Computed values

Task: estimate the r2SCAN meta-GGA result for ZnCu₂Zr (space group Fm-3m).
Answer: average volume per atom 14.6 Å3/atom
In experiments on it, the volume is 14.75 Å³/atom (diffraction).